CuS, free-standing 2D crystal / GGA-PBEsol / work function: 5.0 eV
hcp Cu, (0001) face, film thickness 6.2 Å / GGA-PBE / work function: 4.4 eV; vs measured: Cu (fcc, Fm-3m): work function 4.65 eV (polycrystal, photoelectric)
Ta3CN2 (space group Amm2, no. 38), (010) face, film thickness 4.6 Å / LDA / work function: 4.4 eV
NiSi, (010) slab, approximately 8 Å thick, with Pd on the outermost Ni sites / GGA-PBEsol / work function: 4.9 eV
TiCl3, Pb_Ti in a sheet, 1 out of 8 / GGA-PBE / work function: 5.4 eV
2H-TaS2, free-standing 2D crystal, 4 ML / PBE+D3(BJ) / work function: 6.0 eV; vs measured: TaS2 (P63/mmc): work function 5.6 eV
ordered In0.5Ga0.5 (space group Pm-3m, no. 221), (110) face, film thickness 10.0 Å / r²SCAN / work function: 3.9 eV
PtSi, (010) slab, approximately 7 Å thick, with Ti on the outermost Pt sites / GGA-PBEsol (remark: doubtful) / work function: 4.1 eV